First-principles data

[DFT (r2SCAN)] Sc2HgN (P63/mmc, #194): volume per atom = 16.7 Å³ per atom
[DFT (r2SCAN)] HfTa2N (I4/mmm, #139): volume per atom = 15.4 Å³ per atom
[HSE06+D3] LaTiO2N (I212121, #24): volume per atom = 11.8 Å³ per atom
[hybrid DFT (HSE06)] CsTlHg2Se4 (I222): volume per atom = 36.6 Å³ per atom
[r²SCAN+rVV10] MgCu2-type HfMo2: volume per atom = 17.8 Å³ per atom [experimental value: volume = 18.13 Å³/atom (diffraction)]
[r²SCAN+rVV10] BaSn2O3 (C2/c, #15): volume per atom = 20.4 Å³ per atom
[HSE06+D3] Cu2InSe3 (Cc, #9): volume per atom = 22.1 Å³ per atom
[DFT (r2SCAN)] CaGeO3 wollastonite (P-1, #2): volume per atom = 14.5 Å³ per atom [experimental value: volume = 14.31 Å³/atom (diffraction)]
[DFT (r2SCAN)] Nb2Te2S (P21/m, #11): volume per atom = 23.1 Å³ per atom
[hybrid DFT (HSE06)] Ca6PbO8 (Fm-3m, #225): volume per atom = 14.7 Å³ per atom
[r²SCAN+D4] ε-Ag2V4O11 (C2/m): volume per atom = 11.8 Å³ per atom [experimental value: volume = 12.13 Å³/atom (diffraction)]
[DFT (r2SCAN)] TiVC2 (R-3m): volume per atom = 9.5 Å³ per atom
[DFT (r2SCAN)] Sr2Zn3Al (P-6m2): volume per atom = 25.5 Å³ per atom
[r²SCAN+U] tetragonal Sr2MgMoO6: volume per atom = 12.3 Å³ per atom [experimental value: Sr2MgMoO6 (P-1): volume = 12.27 Å³/atom (diffraction)]
[DFT (r2SCAN)] Ca3Bi2O (Cmcm, #63): volume per atom = 26.7 Å³ per atom
[r²SCAN+rVV10] CeTi2O6 (C2/c, #15): volume per atom = 11.6 Å³ per atom [experimental value: volume = 12.28 Å³/atom (diffraction)]
[DFT (r2SCAN)] Pd5AgTe (P4/mmm, #123): volume per atom = 17.2 Å³ per atom
[DFT (r2SCAN)] Ta3W5 (R-3m, #166): volume per atom = 16.6 Å³ per atom
[DFT (r2SCAN)] HfNb2P (Cmcm): volume per atom = 17.4 Å³ per atom
[hybrid DFT (HSE06)] Nd2O3 (P-3m1): volume per atom = 15.4 Å³ per atom [experimental value: Nd2O3 (P321): volume = 15.35 Å³/atom (diffraction)]
[r²SCAN+rVV10] CsNO3 (Pmmn): volume per atom = 16.8 Å³ per atom [experimental value: CsNO3 (P31): volume = 17.70 Å³/atom (diffraction)]
[DFT (PBEsol)] V6SiC3 (P21/m, #11): volume per atom = 10.6 Å³ per atom
[r²SCAN+rVV10] orthorhombic TeF6: volume per atom = 13.7 Å³ per atom
[DFT (r2SCAN)] CdIn4P4S (R3m, #160): volume per atom = 25.7 Å³ per atom